DFT results

Ti2BN [P63/mmc] / r2SCAN / compression modulus: 235 GPa
N2H8Cd4ClF9 [P2_1/m] / r2SCAN / formation energy: -1.6 eV per atom
hexagonal dilithium peroxide [P6_3/mmc], (10-10) facet / r2SCAN / surface energy: 0.7 J m⁻²
Ru4CdPb3O14 [R-3m] / r2SCAN / ρ: 8.35 g/cm^3 / energy relative to competing phases: 7 meV/atom / E_coh: 4.60 eV per atom / electronic density of states at the Fermi level N(EF): 0.33 per eV per atom
CuLa4Sb4 [P-4m2] / r2SCAN / volume per atom: 32 Å^3/atom
Bi3NaO3SICl [Pmma] / r2SCAN+rVV10 / shear elastic modulus: 18 GPa / elastic modulus (E): 47 GPa
Dy3CdO2B2H8Br4F [P3] / HSE06 (remark: 4f levels left out) / computed minimum direct energy gap: 4.61 eV
LiPtAl2 [Fm-3m], (111) surface / r2SCAN / workfunction: 3.4 eV
Bi2S [P-3m1] / r2SCAN+rVV10 / shear elastic modulus: 18 GPa / elastic modulus (E): 46 GPa
Al4InN5 [Cmc2_1] / r2SCAN / computed E_gap: 3.4 eV; vs experimental value: Al0.8In0.2N (alloy, P63mc): band gap = 4.44 eV (film, in the basal plane, 300 K, spectroscopic ellipsometry)
Sn2MgTe4 [R-3m] / r2SCAN+rVV10 / formation energy: -0.4 eV per atom
Al2HfGe [I4/mmm], (112) facet / PBEsol / surface energy: 1.2 J m⁻²
AlZnON [R32] / HSE06 / computed E_gap: 3.2 eV
Al3FeTa2 [P6_3/mmc] / r2SCAN / √⟨v_F²⟩: 3.32 10⁵ m/s / plasma energy along the a direction: 2.57 eV / unscreened plasma frequency along b: 2.57 eV / ωp,c: 2.66 eV
Na7O6P [Cm], (111) facet / PBEsol / surface energy: 0.4 J m⁻²
NiAg2Sn3 [P63/mmc], (10-10) surface, no spin / r2SCAN+rVV10 / workfunction: 4.5 eV